{"compound": "Ge2LaNi2", "space_group": "I4/mmm", "system": "uniaxial strain ∥ [001]: -0.5%", "method": "DFT-LDA", "theoretical band gap [eV]": 0.00, "expt.": "unstrained Ge2LaNi2 (I4/mmm): band gap 0 eV (a metal, no gap)"}
{"compound": "antiperovskite BiCa3N", "method": "DFT-LDA", "theoretical band gap [eV]": 0.35}
{"compound": "CdMgSe2", "space_group": "P3m1", "method": "GGA-PBE", "theoretical band gap [eV]": 1.42}
{"compound": "3R-MoSSe", "method": "PBE0@PBE", "theoretical band gap [eV]": 1.78, "expt.": "MoSSe (P3m1): optical gap 1.68 eV (film, 1 layer, photoluminescence)"}